Simulation summary

When a (111)-oriented surface of neptunium dihydride (Fm-3m) (14.8 Å thin film) is calculated with PBEsol (remark: not the ground state), the surface energy per unit area is 1.11 J m⁻².
We ran r2SCAN on a (110)-oriented surface of VTc (Pm-3m) (10.6 Å thin film) and found that its calculated band gap Eg is 0.00 eV.
When P incorporated on the S sublattice (next to 1 Pd and 2 Sn) in PdSnS4 (C2/m) (substitution level 1/36) is calculated with BEEF-vdW (remark: doubtful: the moment doesn't fit the electron count, so bands are partly filled on this k-mesh), the calculated largest eigenvalue gap in the neighborhood of the Fermi level is 0.355 eV and the calculated energy of the lowest unoccupied state relative to the highest occupied state is 0.000 eV.
We ran r2SCAN on PdAl2 (Fm-3m) and found that its D(E) averaged from about 0.4 eV below to about 0.4 eV above EF is 0.379 states/eV per atom.
Experiment gives CaCoOS (P63mc) an ordered moment of 2.72 μB (for Co, 8 K, neutron powder diffraction). We ran PBEsol on CaCoOS (Cmc21) and found that its maximum site-projected spin moment is 1.812 μB.
When Ba2Sc2Cu2Te3Se3 (Cm) is calculated with MACE-MPA-0 (machine-learned potential), the polycrystalline transverse sound velocity is 1.944 km/s and the Debye temperature from elastic constants is 213.0 K.
We ran r2SCAN+D3(BJ) on a (001)-oriented surface of Ti4C2O (C2/m) (13.9 Å thin film) and found that its D(E) averaged from about 0.2 eV below to about 0.2 eV above EF is 0.531 states/eV per atom.
We ran HSE06 on a (010)-oriented surface of Zr2ZnSi (Amm2) (5.7 Å thin film) (remark: doubtful: it includes the strain energy of another functional's geometry) and found that its surface energy per unit area is 2.27 J m⁻².
When Au incorporated on the Co sublattice in CoOsF6 (R-3) (substitution level 1/4) is calculated with r2SCAN (remark: doubtful: the run may have ended in a false, metastable or unconverged electronic or spin state), the calculated largest eigenvalue gap in the neighborhood of the Fermi level is 0.252 eV and the calculated energy of the lowest unoccupied state relative to the highest occupied state is 0.000 eV.
We ran HSE06 on Cd incorporated on the Ga sublattice (site 1 of 7) in Ga7P3Sb4 (Cm) (substitution level 1/21) (remark: doubtful: it includes the strain energy of another functional's geometry) and found that its substitutional energy is 0.89 eV.
We ran HSE06 on the (100) surface of TlNiO3 (Pnma) (10.6 Å film) and found that its net magnetization is 0.20 μB/atom.
When Sn incorporated on the Ga sublattice (5-fold site) in KGa3 (F222) (substitution level 1/18) is calculated with HSE06 (remark: doubtful: it includes the strain energy of another functional's geometry), the substitutional energy is 0.65 eV.